Computed values

compound; space group; case; functional; remark; result; lab value
Ni2AgPb; I4/mmm, #139; -; MACE-MPA-0 (machine-learned potential); -; volume 15.7 Å³/atom; -
Zr3TiS8; P-43m; -; DFT-r2SCAN; doubtful; mean electron mass 0.83 m_e; -
Mn2Ga5; P4/mbm, #127; ε_biax = +3.6% in the (110) plane, all other strains zero; DFT-r2SCAN; -; "density of states within about 0.4 eV of the Fermi level 0.457 states/eV per atom; spin polarisation near the Fermi level -9.65 %; largest spin moment on one atom 3.491 μB"; unstrained Mn2Ga5 (P4/mbm): ordered moment = 1.777 μB (for Mn, neutron diffraction)
HfTiS3Se; Cm; +5.4% shear strain between [001] and [010]; GW (G0W0 from HSE06); -; theoretical smallest direct gap 1.172 eV; -
Sn2SeSO10; C2, #5; at p = 6 GPa; DD-r2SCANH; -; theoretical smallest direct gap 6.265 eV; -
Fe7Co3PdNi3; P4mm, #99; -; DFT-r2SCAN; "doubtful: it relaxed to a cell whose proportions differ from the given one's by over 8%; without LO-TO splitting"; top optical phonon 291 cm-1; -
Sc2CuO4; I4/mmm, #139; -; MACE-MPA-0 (machine-learned potential); -; "elastic constant C44 2.31 GPa; Poisson's ratio (Hill average) 0.367"; -
La2Rh4CoBi3; P-4m2, #115; -; DFT-r2SCAN; -; "elastic constant C33 155.8 GPa; elastic constant C44 31.92 GPa; largest spin moment on one atom 2.134 μB; Poisson's ratio (Hill average) 0.389; longitudinal speed of sound in a polycrystal 3.763 km/s; transverse speed of sound in a polycrystal 1.606 km/s"; -
HfZr3Pb2As2; P3m1; -; optB86b-vdW; -; density of states within about 0.2 eV of the Fermi level 0.768 states/eV per atom; -
Y2AsTe; R-3m, #166; -; PET-OMat-S (machine-learned potential); -; "elastic constant C44 53.14 GPa; Poisson's ratio (Hill average) 0.257; longitudinal speed of sound in a polycrystal 4.499 km/s; transverse speed of sound in a polycrystal 2.572 km/s; elastic Debye temperature 283.6 K"; -
Zr4MoN4; I4/m, #87; -; DFT-r2SCAN; -; "density 7.478 g/cm³; mean distance to the nearest neighbour 2.226 Å; lattice constant a 7.072 Å; lattice constant c 4.590 Å; mean distance from the Mo site to its 4 nearest neighbours 2.242 Å"; -
Be2Mg3Se2Te3; R3m, #160; -1% (0001) biaxial strain; DFT-HSE06; -; "theoretical smallest direct gap 2.192 eV; hole mass (harmonic mean over directions) 0.465 m_e; energy relative to the unstrained cell 1.309 meV/atom; mean in-plane stress, positive in tension -0.914 GPa"; -
rutile (TiO2); -; -; DFT-HSE06; -; theoretical band gap 3.38 eV; band gap = 3.05 eV (rutile, 298 K)
AgAlS2; Ama2, #40; -; DFT-HSE06; doubtful: it includes the strain energy of another functional's geometry; energy relative to the I-42d order 112.8 meV/atom; -
Zr2SnSSe5; Cm; -; HSE06+D3(BJ); -; theoretical band gap 0.60 eV; -
Fe3CoNi8; Cmmm, #65; +1.5% (001) biaxial strain; DFT-PBEsol; -; "density of states within about 0.4 eV of the Fermi level 0.856 states/eV per atom; spin polarisation near the Fermi level -59.02 %; largest spin moment on one atom 2.814 μB; energy relative to the unstrained cell 3.923 meV/atom; mean in-plane stress, positive in tension 4.084 GPa"; -